Simulation summary

When WN (phase not stated) is measured, the Young's modulus is 390 GPa (single crystal).
Q: What does r2SCAN give for tungsten mononitride (space group P6$_{3}$/mmc)?
A: The N(E) within ~0.2 eV of E$_{F}$ is 0.632 states/eV per atom, the average band velocity magnitude at E$_{F}$ is 4.415 10⁵ m/s, the G$_{Hill}$ is 119.7 GPa, the Young's modulus (Voigt–Reuss–Hill average) is 325.6 GPa, the single-crystal elastic constant C11 is 611.6 GPa and the single-crystal elastic constant C12 is 254.8 GPa.

Task: estimate the PBEsol result for CGe$_{3}$Si$_{3}$Sn (space group Cm) (-1.5% biaxial strain in the (010) plane).
Answer: N(E) within ~0.2 eV of E$_{F}$ 0.177 states/eV per atom, E$_{strained}$ − E$_{unstrained}$ 4.308 meV/atom and mean biaxial stress (tension positive) -2.366 GPa

Q: What does PBEsol give for MoO$_{6}$Zr (space group Pmm2)?
A: The N(E) within ~0.2 eV of E$_{F}$ is 0.961 states/eV per atom.

Q: What does PBE give for MoRu2CN2 (space group P3m1)?
A: The N(E) within ~0.2 eV of E$_{F}$ is 0.371 states/eV per atom.

Task: estimate the PBE result for Al$_{2}$Ti (space group Cmmm).
Answer: N(E) within ~0.2 eV of E$_{F}$ 0.423 states/eV per atom

Task: estimate the PBEsol result for IrNiSi$_{2}$ (space group Pmm2) (+2% biaxial strain in the (001) plane, other dimensions held).
Answer: N(E) within ~0.2 eV of E$_{F}$ 0.297 states/eV per atom, average band velocity magnitude at E$_{F}$ 5.310 10⁵ m/s, E$_{strained}$ − E$_{unstrained}$ 13.73 meV/atom and mean biaxial stress (tension positive) 8.615 GPa

Q: What does WC give for rock-salt InAs (space group Fm-3m) (-1.6% uniaxial strain along [110])?
A: The N(E) within ~0.2 eV of E$_{F}$ is 0.553 states/eV per atom and the average band velocity magnitude at E$_{F}$ is 8.485 10⁵ m/s.

Q: What does optB88-vdW give for δ2-molybdenum mononitride?
A: The N(E) within ~0.2 eV of E$_{F}$ is 0.853 states/eV per atom and the average band velocity magnitude at E$_{F}$ is 3.469 10⁵ m/s.

Task: estimate the LDA result for CGe$_{4}$PbSi$_{4}$ (space group R3m).
Answer: N(E) within ~0.2 eV of E$_{F}$ 0.232 states/eV per atom

Task: estimate the LDA result for ReWS2Te2 (space group P-6m2).
Answer: N(E) within ~0.2 eV of E$_{F}$ 0.339 states/eV per atom

Task: estimate the MS2 result for Ge2SbGaTe5 (space group P3m1) (-1.6% biaxial strain in the (0001) plane).
Answer: N(E) within ~0.2 eV of E$_{F}$ 0.326 states/eV per atom

Q: What does PBEsol give for D022 zirconium trialuminide (space group I4/mmm)?
A: The N(E) within ~0.2 eV of E$_{F}$ is 0.348 states/eV per atom and the average band velocity magnitude at E$_{F}$ is 5.880 10⁵ m/s.

Q: What does PW91 give for RuS$_{4}$Ti (space group Cmmm) (at 10 GPa)?
A: The N(E) within ~0.2 eV of E$_{F}$ is 0.602 states/eV per atom.

Task: estimate the rev-vdW-DF2 result for MoNbTe$_{4}$ (space group P-6m2).
Answer: N(E) within ~0.2 eV of E$_{F}$ 0.572 states/eV per atom

Q: What does PBEsol give for Ta3Al2C3Si2 (space group R3m) (+0.75% biaxial strain in the (10-10) plane)?
A: The N(E) within ~0.2 eV of E$_{F}$ is 0.234 states/eV per atom, the E$_{strained}$ − E$_{unstrained}$ is 1.757 meV/atom and the mean biaxial stress (tension positive) is 3.094 GPa.

Q: What does PBE give for Ni3Cu3Sn2 (space group Pmm2) (+3% shear strain between [010] and [001])?
A: The N(E) within ~0.2 eV of E$_{F}$ is 0.539 states/eV per atom, the E$_{strained}$ − E$_{unstrained}$ is 1.475 meV/atom and the τ$_{shear}$ is 1.169 GPa.

Measurements on FePd (P4/mmm) find an ordered moment of 3.01 μB (for Fe, extrapolated from room temperature to 0 K, by neutron diffraction).
Task: estimate the PBE result for L10 iron palladium.
Answer: N(E) within ~0.2 eV of E$_{F}$ 0.690 states/eV per atom, average band velocity magnitude at E$_{F}$ 4.634 10⁵ m/s, spin polarization P close to the Fermi level -61.87 %, maximum atom-resolved spin moment 2.963 μB, directionally averaged bare plasma frequency 6.409 eV and intraband plasma frequency ω$_{p}$ (E ∥ ab) 6.471 eV

Task: estimate the PBEsol result for Co$_{3}$Cu$_{2}$ (space group P3m1) (-2% biaxial strain in the (0001) plane).
Answer: N(E) within ~0.2 eV of E$_{F}$ 0.821 states/eV per atom, spin polarization P close to the Fermi level -58.49 % and maximum atom-resolved spin moment 1.585 μB

Measurements on Pd (Fm-3m) find a shear modulus of 44 GPa (fcc), a Young's modulus of 123 GPa (polycrystal, 293 K), a C11 of 222.13 GPa (single crystal, 293 K, ultrasonic) and a C12 of 176 GPa (cubic, single crystal, 298 K, adiabatic).
Q: What does LDA give for face-centered cubic palladium?
A: The N(E) within ~0.2 eV of E$_{F}$ is 2.128 states/eV per atom, the average band velocity magnitude at E$_{F}$ is 2.960 10⁵ m/s, the G$_{Hill}$ is 59.76 GPa, the Young's modulus (Voigt–Reuss–Hill average) is 165.1 GPa, the single-crystal elastic constant C11 is 272.6 GPa and the single-crystal elastic constant C12 is 211.3 GPa.

Task: estimate the PBE result for Nb$_{2}$O$_{6}$PbSr (space group P4/mmm) (+2% uniaxial strain along [001]).
Answer: N(E) within ~0.2 eV of E$_{F}$ 0.325 states/eV per atom, E$_{strained}$ − E$_{unstrained}$ 3.392 meV/atom and stress along the uniaxial loading direction (positive for tension) 4.526 GPa

Experimentally, TiN (Fm-3m) has a shear modulus of 192 GPa (cubic), a Young's modulus of 350 GPa, a C11 of 625 GPa (cubic) and a C12 of 165 GPa (cubic).
Q: What does PBE give for rock-salt titanium mononitride?
A: The N(E) within ~0.2 eV of E$_{F}$ is 0.425 states/eV per atom, the average band velocity magnitude at E$_{F}$ is 7.027 10⁵ m/s, the G$_{Hill}$ is 184.9 GPa, the Young's modulus (Voigt–Reuss–Hill average) is 453.4 GPa, the single-crystal elastic constant C11 is 571.2 GPa and the single-crystal elastic constant C12 is 128.3 GPa.

Q: What does PBE give for ZrN (space group Fm-3m) (on the lattice of TiN)?
A: The N(E) within ~0.2 eV of E$_{F}$ is 0.264 states/eV per atom and the average band velocity magnitude at E$_{F}$ is 12.03 10⁵ m/s.

Task: estimate the r2SCAN result for AlCu (space group R-3m).
Answer: N(E) within ~0.2 eV of E$_{F}$ 0.309 states/eV per atom and average band velocity magnitude at E$_{F}$ 9.379 10⁵ m/s

Task: estimate the rev-vdW-DF2 result for AlAuIN (space group R3m).
Answer: N(E) within ~0.2 eV of E$_{F}$ 0.332 states/eV per atom and average band velocity magnitude at E$_{F}$ 6.350 10⁵ m/s

Q: What does LAK give for ordered Cs$_{0.5}$K$_{0.5}$ (space group Pm-3m) (-3% biaxial strain in the (001) plane)?
A: The N(E) within ~0.2 eV of E$_{F}$ is 0.878 states/eV per atom, the average band velocity magnitude at E$_{F}$ is 4.764 10⁵ m/s, the E$_{strained}$ − E$_{unstrained}$ is 0.038 meV/atom and the mean biaxial stress (tension positive) is -0.012 GPa.

Q: What does PBE give for Cr$_{2}$ReWZr$_{2}$ (space group C2/m) (on the lattice of Zr2V2WRe)?
A: The N(E) within ~0.2 eV of E$_{F}$ is 0.616 states/eV per atom.

Q: What does PBEsol give for Al$_{4}$CuRh (space group P4/mmm) (at 6 GPa)?
A: The N(E) within ~0.2 eV of E$_{F}$ is 0.442 states/eV per atom.

Task: estimate the LAK result for KLaPt$_{2}$Sb$_{2}$ (space group Pmm2) (-1.5% biaxial strain in the (001) plane).
Answer: N(E) within ~0.2 eV of E$_{F}$ 0.512 states/eV per atom

Task: estimate the LDA result for a sheet of Ti4SSeTe6.
Answer: N(E) within ~0.2 eV of E$_{F}$ 0.476 states/eV per atom

Q: What does PBE give for C$_{3}$NZr$_{4}$ (space group R-3m) (+1.6% biaxial strain in the (10-10) plane)?
A: The N(E) within ~0.2 eV of E$_{F}$ is 0.173 states/eV per atom, the E$_{strained}$ − E$_{unstrained}$ is 9.838 meV/atom and the mean biaxial stress (tension positive) is 7.589 GPa.

Task: estimate the LDA result for a nanosheet of HfS$_{2}$Se$_{2}$V.
Answer: N(E) within ~0.2 eV of E$_{F}$ 0.583 states/eV per atom, spin polarization P close to the Fermi level 74.06 % and maximum atom-resolved spin moment 1.017 μB

Task: estimate the LDA result for RuPtNi2Si4 (space group #6) (+3% uniaxial strain along [100]).
Answer: N(E) within ~0.2 eV of E$_{F}$ 0.296 states/eV per atom